Calculated properties

SnTiBa₂O₆ (P4/mmm, #123), biaxially strained by +0.8% in the (100) plane by GGA-PBEsol -> average volume per atom 14 A^3/atom
ordered In₀.₆Ga₀.₄P (R3m, #160), biaxially strained by -1.5% in the (0001) plane by DFT-LDA -> average volume per atom 22 A^3/atom
Nb₅HfN₆ (C2/m, #12) by r2SCAN meta-GGA -> average volume per atom 11 A^3/atom
HfTi3N2 (Pmn21) by r2SCAN meta-GGA -> average volume per atom 13 A^3/atom
CuSbF₄ (Cmmm, #65), at a pressure of 3 GPa by DFT-LDA -> average volume per atom 14 A^3/atom
MgO by PET-OMat-S (machine-learned potential) -> average volume per atom 10 A^3/atom [measured: volume = 9.34 Å³/atom (diffraction)]
ZrSrO₃ (P4mm, #99), at a pressure of 9 GPa by GGA-PBE -> average volume per atom 14 A^3/atom [measured: ZrSrO3 (Pnma) at ambient pressure: volume = 13.79 Å³/atom (diffraction)]
ordered Zr₀.₃₇₅Ti₀.₆₂₅Si (Pmm2, #25) by PET-OMAD-S (machine-learned potential) -> average volume per atom 16 A^3/atom
CoAg₆O₄ (P6₃mc, #186) by PBE+U -> average volume per atom 14 A^3/atom
HfZrTiN3 (Imm2) by vdW-DF-C09 -> average volume per atom 11 A^3/atom
PbLi₆O₅ (I4mm, #107) by WC -> average volume per atom 10 A^3/atom
Ba2HfZrO6 (Fm-3m), at 3 GPa by DFT-LDA -> average volume per atom 14 A^3/atom
PtNiSi (F-43m) by r2SCAN meta-GGA -> average volume per atom 14 A^3/atom
Nb2C (P-3m1) by MACE-MPA-0 (machine-learned potential) -> average volume per atom 14 A^3/atom
AuHgGe8 (C222) by GGA-PBE -> average volume per atom 20 A^3/atom
WTi (Cmmm, #65), biaxially strained by -1% in the (001) plane by EAM (force field) -> average volume per atom 17 A^3/atom